DFT results

NbTe3 (Cmcm, no. 63) / r2SCAN+rVV10 / second-order elastic constant C11: 117 GPa / second-order elastic constant C12: 9.3 GPa / second-order elastic constant C13: 28.6 GPa / second-order elastic constant C22: 52.5 GPa / second-order elastic constant C23: 21.5 GPa / second-order elastic constant C33: 146 GPa
NiTeSe2 (R-3m) / r2SCAN + SOC / orbital magnetic moment of nickel with spins along c: 0.042 μB / Ni orbital magnetic moment (spin quantization axis along a): 0.046 μB
SrAl4Sb2O12 (I4/m, no. 87) / r2SCAN / m_e*: 0.45 m_0
ScTaV2O6 (R3, no. 146) / r2SCAN+U / electric field gradient V_zz at Sc: 1.07 ×10²¹ V/m² / scandium electric field gradient (EFG) asymmetry parameter: 0.00 / absolute value of the nuclear quadrupole coupling constant of scandium: 5.71 MHz / highest nuclear quadrupole resonance frequency of scandium: 1.22 MHz / electric field gradient V_zz at Ta: 3.30 ×10²¹ V/m² / tantalum electric field gradient (EFG) asymmetry parameter: 0.00
Li2BaMg2Si2 (R-3m, no. 166) / r2SCAN / shear elastic modulus: 34.5 GPa / Young's modulus: 81.3 GPa / negative ratio of transverse to axial strain: 0.18 / density: 2.70 g/cc / K: 42.0 GPa / universal elastic anisotropy index: 0.32
ordered LaSb0.5P0.5 (P4/mmm, no. 123) / r2SCAN+rVV10 / ΔE_f: -1.6 eV atom⁻¹
Na3CeNp2N6 (C2/m, no. 12) / r2SCAN / ΔE_f: -1.1 eV atom⁻¹
FeSn3 (Cmce, no. 64) / r2SCAN / iron 3d density of states at the Fermi energy per eV per iron atom: 0.71 / tin 5s density of states at the Fermi energy per eV per tin atom: 0.056 / tin 5p density of states at the Fermi energy per eV per tin atom: 0.23
LaCuAl (C2/m, no. 12) / r2SCAN / absolute value of the nuclear quadrupole coupling constant of copper: 43.5 MHz / highest nuclear quadrupole resonance frequency of copper: 21.9 MHz / electric field gradient V_zz at Al: 0.82 ×10²¹ V/m² / aluminum electric field gradient (EFG) asymmetry parameter: 0.66 / absolute value of the nuclear quadrupole coupling constant of aluminum: 2.90 MHz / highest nuclear quadrupole resonance frequency of aluminum: 0.811 MHz
RaBi2F8 (C2/m) / r2SCAN / calculated minimum direct band gap with spin-orbit coupling: 4.09 eV
Hf3Cu5 (P4/mmm, no. 123) / r2SCAN / density of electronic states at ε_F: 0.37 per eV per atom
Mn2Pt5Ge (Pbam, no. 55) / r2SCAN / ⟨q_Bader⟩(Mn): 1.09 e / ⟨q_Bader⟩(Pt): -0.57 e / ⟨q_Bader⟩(Ge): 0.66 e
La3PtCu (C2/m, no. 12) / r2SCAN / ρ × λ (worst axis): 33.8 ×10⁻¹⁶ Ω m² / transport spin polarization: 3 %
CsYTe3O8 (R-3, no. 148) / r2SCAN / electron density-of-states effective mass: 7.7 m_0 / effective density of states in the conduction band at 300 K: 5.4e+20 cm⁻³ / energy of the next conduction band above the lowest one: 0.00 eV / hole eff. mass: 4.0 m_0 / density of states effective mass of holes: 9.6 m_0 / hole effective density of states (Nv) at 300 K: 7.5e+20 cm⁻³
Cu2PdF6 (C2/c) / r2SCAN / bulk elastic modulus: 26 GPa
ScRhPtSn (I-4m2) / r2SCAN / bulk elastic modulus: 168 GPa
La4BiSbTe2 (P2/m, no. 10) / r2SCAN+rVV10 / interband ε_2 at 0.5 eV: 1.6 / interband ε_2 at 0.75 eV: 0.54 / interband ε_2 at 1 eV: 0.31 / interband ε_2 at 1.25 eV: 0.46 / interband ε_2 at 1.5 eV: 1.3 / interband ε_2 at 2 eV: 5.7
KCoI3 (P6_3/mmc, no. 194) / HSE06 / calculated smallest direct band-gap energy E_g,dir: 2.79 eV / calculated band gap with SOC: 2.66 eV
Na3Cu2SbO6 (C2/m, no. 12) / r2SCAN+U / T_MF: 48 K / Curie-Weiss temperature θ_CW: -6.0 K / bandwidth of the spin-wave dispersion: 35 meV / spin-wave velocity along the fastest direction: 12 km/s / magnon velocity (minimum): 0.73 km/s
Sr2CaIn2Bi4 (C2/m) / r2SCAN+rVV10 / calculated energy gap: 0.0 eV
beta-potassium sulfate / r2SCAN / valence-band separation E_v1 − E_v2: 0.00 eV
Li3Sr2US6 (C2/m, no. 12) / r2SCAN / ⟨q_Bader⟩(Li): 0.91 e / ⟨q_Bader⟩(Sr): 1.53 e / ⟨q_Bader⟩(U): 2.18 e / ⟨q_Bader⟩(S): -1.33 e
HoZrSb (I4/mmm, no. 139) / r2SCAN+rVV10 (remark: metallic, and in good metals electrons carry most of the heat) / Pugh's ratio B/G: 1.91 / longitudinal sound velocity v_L: 4.16 km/s / shear-wave speed c_s: 2.31 km/s / average sound velocity: 2.57 km/s / Debye temperature: 263 K / minimum lattice thermal conductivity: 0.58 W/m-K
HfZrInC (P-3m1, no. 164) / r2SCAN / ⟨q_Bader⟩(Hf): 1.62 e / ⟨q_Bader⟩(Zr): 1.59 e / ⟨q_Bader⟩(In): -0.94 e / ⟨q_Bader⟩(C): -2.28 e
SrMg2Au2Ga2 (R-3m) / r2SCAN / strontium 4d density of states at the Fermi energy per eV per strontium atom: 0.50 / gold 5d density of states at the Fermi energy per eV per gold atom: 0.070 / gallium 4s density of states at the Fermi energy per eV per gallium atom: 0.032 / gallium 4p density of states at the Fermi energy per eV per gallium atom: 0.68
MgIrAgZn (F-43m, no. 216) / r2SCAN / real relative permittivity (n² − k²) at 633 nm: -10 / imaginary part of the dielectric constant at a wavelength of 633 nm: 15
RbHfH2Cl8 (P-1, no. 2) / HSE06 / calculated smallest direct band-gap energy E_g,dir: 1.96 eV / calculated band gap with SOC: 1.84 eV
vanadium oxydifluoride (P1, no. 1) / r2SCAN+U shifted to the HSE06 gap / principal refractive index at 589 nm (57° from b): 1.89 / 589 nm refractive index for polarization 43° off the c-axis: 1.99 / 589 nm refractive index for polarization 47° off the c-axis: 2.49
NdNi2Sn2 (P4/nmm, no. 129) / r2SCAN / ΔE_f: -0.5 eV atom⁻¹
CrMoO4 (C2/c, no. 15) / r2SCAN+U / hole effective density of states (Nv) at 300 K: 5.2e+19 cm⁻³ / valence-band separation E_v1 − E_v2 within the VBM spin channel: 0.12 eV / energy spacing ΔE between the α- and β-spin valence-band tops: 2.30 eV
Ba2AuGaP (P21/m) / r2SCAN+rVV10 / D(E_F) with spin-orbit interaction: 0.38 per eV per atom
FeB2 (Pmmn) / r2SCAN / mean atomic volume: 8 Å3/atom; vs measured: FeB2 (P6/mmm): volume 8.12 Å³/atom (diffraction)